Simulation summary

We ran PET-OMat-S (machine-learned potential) on Co2Ag3 (R-3m) and found that its bulk modulus is 114 GPa.
We ran optPBE-vdW on AgZn2AlTe4 (I-42m) and found that its bulk modulus is 42 GPa.
When Zr2S4Br3Cl (P1) is calculated with DFT-LDA (remark: doubtful: it includes the strain energy of another functional's geometry), the formation energy per atom is -1.51 eV per atom.
When MgS (Pmmn) is calculated with PET-OMat-S (machine-learned potential), the V/N is 24.9 Å3/atom. In the lab, MgS (Fm-3m) shows a volume of 17.61 Å³/atom (diffraction).
We ran B3PW91 on BSi2As (I-42d) and found that its V/N is 16.2 Å3/atom.
We ran HSE06 hybrid DFT on RuAu3 (Cmmm) and found that its formation energy per atom is 0.38 eV per atom.
When PbGeSi4 (Cm) is calculated with r2SCAN meta-GGA (remark: without LO-TO splitting), the highest phonon wavenumber at q = 0 (without LO–TO splitting) is 500 cm-1.
When Au3AlGa2Se6 (C2/m) is calculated with WC (remark: doubtful: it includes the strain energy of another functional's geometry), the formation energy per atom is -0.32 eV per atom.